Calculated properties

compound  symmetry  theory  volume per atom [Å³/atom]  lab value
MgCo  P4/nmm, #129  r2SCAN  15.4  MgCo (Fd-3m): volume 15.57 Å³/atom (diffraction)
YFeSiO5  C2/c, #15  r2SCAN  11.3  -
NiGaO3  P-1, #2  r2SCAN+U  10.1  -
Fe3OsO7  P-1  r2SCAN+U  10.6  -
AgCuPdO2  P-1, #2  r2SCAN  12.9  -
zinc telluride  -  HSE06+D3  27.6  volume 28.08 Å³/atom (diffraction)
Na2CuO2  Cmc21  r2SCAN+U  12.1  -
Hf4Ta5W10  R3m, #160  r2SCAN  18.1  -